DFT results

At the HSE06+BSE level, hafnon (HfSiO4) (biaxial ε∥ = -3%, (001) plane) shows a binding energy E_bind of the lowest momentum-direct exciton of 0.907 eV, a lowest dipole-allowed exciton energy of 6.901 eV and a 589 nm refractive index with excitonic contributions included of 2.024.
At the HSE06+BSE level, ZnB2GeO6 in R-3, #148 shows a binding energy E_bind of the lowest momentum-direct exciton of 0.578 eV, a lowest dipole-allowed exciton energy of 5.666 eV and a 589 nm refractive index with excitonic contributions included of 1.930.
At the HSE06+BSE level, r-BN in R3m shows a binding energy E_bind of the lowest momentum-direct exciton of 0.829 eV, a lowest dipole-allowed exciton energy of 5.188 eV and a 589 nm refractive index with excitonic contributions included of 2.194. As measured, BN (F-43m) has a refractive index of 2.1 (300 K, infrared). As measured, BN (hexagonal, P63/mmc) has an exciton binding energy of 130 meV.
At the HSE06+BSE level, K3HF2 in P-3m1, #164 shows a binding energy E_bind of the lowest momentum-direct exciton of 1.785 eV, a lowest dipole-allowed exciton energy of 3.924 eV and a 589 nm refractive index with excitonic contributions included of 1.661.
At the HSE06+BSE level, ZnAl2O4 in Cmcm, #63 shows a binding energy E_bind of the lowest momentum-direct exciton of 0.564 eV, a lowest dipole-allowed exciton energy of 5.178 eV and a 589 nm refractive index with excitonic contributions included of 1.855. When ZnAl2O4 (gahnite (spinel)) is measured, the refractive index is 1.805 (single crystal, at 589 nm, natural mineral).
At the HSE06+BSE level, Si3GeN4O2 in P1, #1 shows a binding energy E_bind of the lowest momentum-direct exciton of 0.556 eV, a lowest dipole-allowed exciton energy of 5.459 eV and a 589 nm refractive index with excitonic contributions included of 1.976.
At the HSE06+BSE level, AlB2N3 in I-4m2, #119 (at a pressure of 3 GPa) shows a binding energy E_bind of the lowest momentum-direct exciton of 0.387 eV, a lowest dipole-allowed exciton energy of 4.577 eV and a 589 nm refractive index with excitonic contributions included of 2.217.
According to HSE06+BSE, La2GeMoO8 in I-4, #82 (remark: doubtful) has a binding energy E_bind of the lowest momentum-direct exciton of 0.957 eV and a 589 nm refractive index with excitonic contributions included of 2.111.
According to HSE06+BSE, Li3TaSe4 in P-43m, #215 (keeping the Li3TaS4 lattice) has a binding energy E_bind of the lowest momentum-direct exciton of 1.515 eV and a lowest dipole-allowed exciton energy of 2.574 eV.
At the G0W0+BSE level, LiCdPO4 in I-4, #82 shows a binding energy E_bind of the lowest momentum-direct exciton of 1.266 eV, a lowest dipole-allowed exciton energy of 5.712 eV and a 589 nm refractive index with excitonic contributions included of 1.648.
According to HSE06+BSE, K2S2O5 in P21/m, #11 (biaxial ε∥ = -0.75%, (001) plane) has a binding energy E_bind of the lowest momentum-direct exciton of 2.064 eV, a lowest dipole-allowed exciton energy of 2.892 eV and a 589 nm refractive index with excitonic contributions included of 1.728.
According to HSE06+BSE, RbAsS2 in Cc, #9 (biaxial ε∥ = +1%, (010) plane) has a binding energy E_bind of the lowest momentum-direct exciton of 1.012 eV and a lowest dipole-allowed exciton energy of 1.858 eV.
At the HSE06+BSE level, Ta2O5 in Cmmm, #65 (at a pressure of 6 GPa) shows a binding energy E_bind of the lowest momentum-direct exciton of 0.511 eV and a 589 nm refractive index with excitonic contributions included of 2.355. When Ta2O5 (phase not stated) at ambient pressure is measured, the refractive index is 2.28 (at 400 nm).
According to HSE06+BSE, ZrW2O8 in P-3m1, #164 has a binding energy E_bind of the lowest momentum-direct exciton of 1.411 eV, a lowest dipole-allowed exciton energy of 3.812 eV and a 589 nm refractive index with excitonic contributions included of 1.990.
According to G0W0+BSE, AsF4 in P1, #1 (at a pressure of 3 GPa) has a binding energy E_bind of the lowest momentum-direct exciton of 2.976 eV, a lowest dipole-allowed exciton energy of 6.206 eV and a 589 nm refractive index with excitonic contributions included of 1.591.
At the HSE06+BSE level, La2ScInO6 in R-3 (on the lattice of La2AlInO6) (remark: doubtful) shows a binding energy E_bind of the lowest momentum-direct exciton of 0.596 eV, a lowest dipole-allowed exciton energy of 5.659 eV and a 589 nm refractive index with excitonic contributions included of 2.108.